Computed values

Within PBE, a (0001) thin film of AuAg3 (about 7 Å thick, with Pt for the outermost Ag) is found to have an E_vac − E_F of 5.7 eV. Within LDA, a two-dimensional structure of As4P3Br3 (space group Cm, #8) (2 layers) (remark: doubtful) is found to have a valence band maximum below the vacuum level of 5.4 eV. Within PBE, a neutral Na vacancy in Na2PtC2 (space group P-3m1, #164) (30-atom cell) is found to have a M_tot per cell of 0.987 Bohr magnetons and a largest local magnetic moment (spin contribution) of 0.106 Bohr magnetons. Within HSE06, a two-dimensional structure of BN (space group P-6m2, #187) (4 layers) is found to have a computed E_g^dir of 5.815 eV. Experimentally, BN (hexagonal (layered), P63/mmc) has a smallest direct gap of 6.42 eV (film, 300 K, photocurrent excitation spectroscopy). Cu2SeO5 (space group C2/m) was studied in PBE, where its average volume per atom equals 13 Å³ per atom. Within rev-vdW-DF2+U, TiIrO4 (100) (space group Cmmm, #65) (6.4 Å film) (remark: doubtful: it includes the strain energy of another functional's geometry) is found to have a surface formation energy of 1.5 J m⁻². Within LDA, a neutral P self-interstitial in cristobalite-like BPO4 (30-atom cell, from the pure elements) (remark: doubtful: it includes the strain energy of another functional's geometry) is found to have a defect formation enthalpy ΔH_f of 4.8 eV. Within PBEsol, a (110) slab of roquesite (CuInS2) (9.9 Å film) is found to have a conduction band minimum below the vacuum level of 4.4 eV. Measurements on CuInS2 (chalcopyrite, I-42d) find an electron affinity of 4.04 eV.